zirconium iron germanide (ZrFe₆Ge₆) (#191), ferromagnetic
functional: DFT (PBE)
density of states within about 0.4 eV of the Fermi level: 0.859 states/eV per atom
spin polarisation near the Fermi level: -20.12 %
largest spin moment on one atom: 1.934 μB
expt.: ZrFe6Ge6 (P6/mmm): ordered moment = 1.96 μB (for Fe, 2 K, powder neutron diffraction)

tungsten chromium oxide (WCr₃O₈) (#65), +1.6% biaxial strain parallel to (001), zero out-of-plane strain
functional: DFT (PBEsol)
density of states within about 0.4 eV of the Fermi level: 0.287 states/eV per atom
spin polarisation near the Fermi level: 74.87 %
largest spin moment on one atom: 2.519 μB
mean in-plane stress, positive in tension: 7.699 GPa

Li₂Fe₃TeO₈ (#186), +0.75% equibiaxial strain in (0001)
functional: DFT (PBE)
remark: doubtful
density of states within about 0.4 eV of the Fermi level: 0.500 states/eV per atom

Hf2WTaO8 (Cmmm), -3% biaxial strain in the (001) plane
functional: DFT (PBE)
density of states within about 0.4 eV of the Fermi level: 0.529 states/eV per atom

FeGa2Te4 (P-42m)
functional: DFT (PBE)
remark: doubtful
density of states within about 0.4 eV of the Fermi level: 0.347 states/eV per atom

shandite-type Co₃Sn₂S₂, ferromagnetic
functional: DFT (r2SCAN)
density of states within about 0.4 eV of the Fermi level: 0.348 states/eV per atom
spin polarisation near the Fermi level: 59.87 %
largest spin moment on one atom: 0.426 μB
expt.: Co3Sn2S2 (rhombohedral shandite-type kagome, R-3m): ordered moment = 0.269 μB (for Co, 2 K, neutron powder diffraction)

PtNi₇Ge₇Si (#8), -0.8% equibiaxial strain in (001)
functional: DFT (PBE)
density of states within about 0.4 eV of the Fermi level: 0.297 states/eV per atom

ruthenium molybdenum silicide (Ru₆MoSi₆) (#191)
functional: DFT (PBE)
remark: doubtful: the average over energy may be far from the value at the Fermi level itself, and can even change the other way
density of states within about 0.4 eV of the Fermi level: 0.697 states/eV per atom